First-principles data

BaPbBO$_3$Br (P3, #143) by HSE06 → calculated lowest direct bandgap 5.269 eV
LaO2 (C2/m) by r2SCAN → mean atomic volume 15.5 Å^3/atom
Tl$_3$BiTe$_4$ (I4/mmm, #139) by r2SCAN → density 8.197 g/cm^3, avg. NN distance r$_{NN}$ 3.180 Å, lattice parameter a 6.376 Å, unit-cell edge length c 13.28 Å, mean bond length between the Tl site and its 6 nearest neighbours 3.251 Å
BiIrTi₆ (Pm3̄) by PBEsol → electronic density of states near the Fermi level (within about 0.2 eV) 1.089 states/eV per atom, G$_H$ 51.93 GPa, E$_{VRH}$ 139.3 GPa, c$_{11}$ 237.1 GPa, c$_{12}$ 100.5 GPa, c$_{44}$ 43.17 GPa
Ta$_2$WCB$_2$ (Amm2, #38) by r2SCAN → density 13.49 g/cm^3, avg. NN distance r$_{NN}$ 2.268 Å, lattice parameter a 3.005 Å, unit-cell edge length b 2.818 Å, unit-cell edge length c 16.84 Å, mean bond length between the B site and its 6 nearest neighbours 2.352 Å
Lu$_2$Ga (I4/mmm, #139), lattice fixed to that of Y$_2$Ga by PBEsol → (ρλ)_ab 14.80 10⁻¹⁶ Ω m², out-of-plane (c-axis) ρλ product 32.25 10⁻¹⁶ Ω m²
AgPd (I4$_1$/amd, #141) by r2SCAN → out-of-plane (c-axis) ρλ product 17.85 10⁻¹⁶ Ω m²
CsLiMgTe$_2$ (I$\bar{4}$m2, #119) by HSE06 → calculated band gap 3.25 eV
W$_2$S$_3$Se (P3m1, #156) by SevenNet-0 (machine-learned potential) (remark: doubtful: it includes the strain energy of another functional's geometry) → formation enthalpy -0.80 eV atom⁻¹
InSc$_3$O$_6$ (R$\bar{3}$, #148) by LDA → calculated band gap 4.22 eV
Mg$_2$ZnCdTe$_4$ (Pm, #6) by HSE06 → calculated band gap 2.38 eV
HgAg$_2$SiTe$_4$ (I$\bar{4}$2m, #121) by r2SCAN → lowest optical-branch frequency at the BZ center (negative for an imaginary mode) 20.09 cm-1, κ$_l$,avg (300 K) 0.772 W/(m·K), lattice contribution to the thermal conductivity normal to the c axis at 300 K 0.809 W/(m·K), κ$_L$ along the c axis at 300 K 0.697 W/(m·K), average lattice thermal conductivity of the isotopically pure crystal at 300 K 0.778 W/(m·K)
La$_3$YLu$_2$Se$_3$S$_3$ (Cm, #8) by optB86b-vdW → electronic density of states near the Fermi level (within about 0.4 eV) 0.479 states/eV per atom
Rb$_3$NaAuICl$_2$ (Pm, #6), shear strain of +2.25% between the [100] and [010] directions by HSE06 → avg. NN distance r$_{NN}$ 3.177 Å, minimum first-shell distance around Rb 3.235 Å, longest Rb–neighbour distance in the first coordination sphere 3.710 Å
CuGaCl$_4$ (I$\bar{4}$, #82) by vdW-DF (remark: doubtful: it relaxed to a cell whose proportions differ from the given one's by over 8%; without LO-TO splitting) → highest-frequency Γ mode without LO–TO splitting 325 cm-1
CdMg$_4$O$_5$ (I$\bar{4}$m2, #119), shear strain of +2.25% between the [001] and [100] directions by PBEsol → lowest optical-branch frequency at the BZ center (negative for an imaginary mode) 76.48 cm-1, orientationally averaged electronic relative permittivity ε$_r$,∞ 3.602, directionally averaged long-wavelength refractive index 1.898
CaNiSn2Ge (I4mm) by PBEsol → electronic density of states near the Fermi level (within about 0.2 eV) 0.284 states/eV per atom, G$_H$ 26.80 GPa, E$_{VRH}$ 71.68 GPa, c$_{11}$ 105.5 GPa, c$_{12}$ 54.62 GPa, c$_{13}$ 57.26 GPa
TiSiO4 (I-4), -1% biaxial strain in the (001) plane by PBEsol → calculated lowest direct bandgap 4.319 eV
RuNiCu$_4$ (P4/mmm, #123) by PBEsol → (ρλ)_ab 6.282 10⁻¹⁶ Ω m², out-of-plane (c-axis) ρλ product 15.69 10⁻¹⁶ Ω m², polycrystalline Poisson's ratio ν (Hill average) 0.343, polycrystalline longitudinal sound velocity 5.480 km/s, isotropic aggregate V$_S$ 2.680 km/s, elastic Debye temperature θ$_D$ 396.6 K
Na$_4$Br$_2$IClF$_4$ (Amm2, #38) by r2SCAN → formation enthalpy -1.94 eV atom⁻¹
TiMg (P4/nmm, #129) by PBEsol → electrical resistivity at 300 K 27.3 μΩ cm
Cd$_2$Be$_2$S$_3$Se (R3m, #160), under uniaxial strain of -1.5% in the [1$\bar{1}$00] direction by r2SCAN → mean atomic volume 20.2 Å^3/atom
TaIrSi (F$\bar{4}$3m, #216) by mTASK → CBM effective mass 0.26 m₀
Cd3Hg3S2Se4 (P-3m1), on the lattice of Cd3Sn3S2Se4 by vdW-DF-cx → electronic density of states near the Fermi level (within about 0.4 eV) 0.389 states/eV per atom
V$_3$B$_4$ (Immm, #71), under uniaxial strain of +2% in the [100] direction by PET-OMat-S (machine-learned potential) → mean atomic volume 8.7 Å^3/atom; vs observed: unstrained V3B4 (Immm): volume = 8.52 Å³/atom (diffraction)
Cs$_2$SrH$_4$ (I4/mmm, #139), lattice fixed to that of Cs$_2$CaH$_4$ by r2SCAN → avg. NN distance r$_{NN}$ 2.538 Å, mean bond length between the Sr site and its 6 nearest neighbours 2.349 Å
Ag$_2$RhO$_2$F (P$\bar{3}$m1, #164) by B3LYP → calculated lowest direct bandgap 1.532 eV
ThSeF2 (Pmmn) by MS0 → orientationally averaged effective hole mass (harmonic average) 0.522 m₀
Al$_2$NP (P$\bar{4}$m2, #115) by HSE06 → isotropic aggregate V$_S$ 4.986 km/s, elastic Debye temperature θ$_D$ 676.0 K
Li$_6$Ag$_2$B (Fm$\bar{3}$m, #225) by SCAN → electronic density of states near the Fermi level (within about 0.2 eV) 0.395 states/eV per atom
MgHg2Zn2S5 (R3m) by PBEsol → elastic Debye temperature θ$_D$ 232.8 K
ScZr$_2$N (Cmmm, #65) by PET-MAD-S 1.6 (machine-learned potential) → lowest optical-branch frequency at the BZ center (negative for an imaginary mode) 148.8 cm-1